Computed values

When potassium hexabromostannate (P2₁/c) (-0.5% biaxial strain in the (001) plane) is calculated with DFT (PBEsol), the V/N is 32.4 Å^3/atom.

When moissanite-6H (silicon carbide) (+0.8% biaxial strain in the (0001) plane) is calculated with DFT (PBE), the V/N is 10.7 Å^3/atom. Experiment gives unstrained SiC (6-layer polytype, P63mc) a volume of 10.36 Å³/atom (diffraction).

We ran DFT (PBEsol) on La2ScFeO6 (R-3) and found that its V/N is 11.8 Å^3/atom.

When Co₄B₃ (C2/c) (at 7.5 GPa) is calculated with DFT (PBEsol), the V/N is 7.8 Å^3/atom.

When manganese selenide (I4̄m2) (-1.2% biaxial strain in the (110) plane) is calculated with SevenNet-0 (machine-learned potential) (remark: doubtful), the V/N is 26.2 Å^3/atom. When unstrained MnSe (P63mc) is measured, the volume is 24.70 Å³/atom (diffraction).

We ran r²SCAN+rVV10 on Al₄In₂N₃Sb₃ (P3m1) (at 6 GPa) and found that its V/N is 17.4 Å^3/atom.

We ran AM05 on cubic LAO (Pm3̄m) and found that its V/N is 10.7 Å^3/atom. As measured, it has a volume of 11.11 Å³/atom (diffraction).

We ran DFT (PBE) on HfZr2TaO8 (Amm2) and found that its V/N is 11.3 Å^3/atom.

We ran PET-OMAD-S (machine-learned potential) on Ag3As (P63cm) (+1.5% biaxial strain in the (0001) plane) and found that its V/N is 18.0 Å^3/atom.

We ran EAM (force field) on FePtPd2 (Fm-3m) (at 2 GPa) and found that its V/N is 13.6 Å^3/atom.

We ran DFT (r2SCAN) on TaC (R3m) and found that its V/N is 13.9 Å^3/atom. In the lab, TaC (Fm-3m) shows a volume of 11.04 Å³/atom (diffraction).

We ran MACE-MPA-0 (machine-learned potential) on H₂TaNbO₆ (R3) and found that its V/N is 9.3 Å^3/atom.

When V₅B₂Si T2 phase is calculated with DFT (PBEsol), the V/N is 10.9 Å^3/atom. Experiment gives it a volume of 11.38 Å³/atom (diffraction).

We ran DFT (PBEsol) on GaAgOS (R3m) and found that its V/N is 14.1 Å^3/atom.

When B2 CoFe (Pm3̄m) is calculated with DFT (PBE), the V/N is 11.5 Å^3/atom. In experiments on it, the volume is 11.66 Å³/atom (diffraction).

When AuPd₆Mg (P4/mmm) (+3% biaxial strain in the (110) plane) is calculated with PET-OMAD-S (machine-learned potential), the V/N is 15.5 Å^3/atom.

We ran DFT (LDA) on Tl₂TeCl₆ (Fm3̄m) (+0.75% biaxial strain in the (001) plane) and found that its V/N is 25.6 Å^3/atom. As measured, unstrained Tl2TeCl6 (Fm-3m) has a volume of 28.68 Å³/atom (diffraction).

We ran DFT (PBEsol) on NiCo2AgAl2 (P-4m2) and found that its V/N is 15.0 Å^3/atom.

We ran MACE-MPA-0+D3(BJ) (machine-learned potential) on Al2PAs (P3m1) (+0.75% biaxial strain in the (0001) plane) and found that its V/N is 21.6 Å^3/atom.

When Ti₃SeS₂ (P6̄m2) (+1% uniaxial strain along [0001]) is calculated with DFT (PBEsol), the V/N is 15.1 Å^3/atom.

We ran DFT (r2SCAN) on ordered Sc₀.₅Ga₀.₅N (P3m1) and found that its V/N is 13.0 Å^3/atom.

When ScBN₂ (R3) is calculated with PBE+D3(BJ), the V/N is 11.7 Å^3/atom.

When L12 Ni3Ge (Pm-3m) is calculated with DFT (PBE), the V/N is 11.5 Å^3/atom.

We ran DFT (PBEsol) on CaGe3Se2S2 (P4/mmm) and found that its V/N is 21.4 Å^3/atom.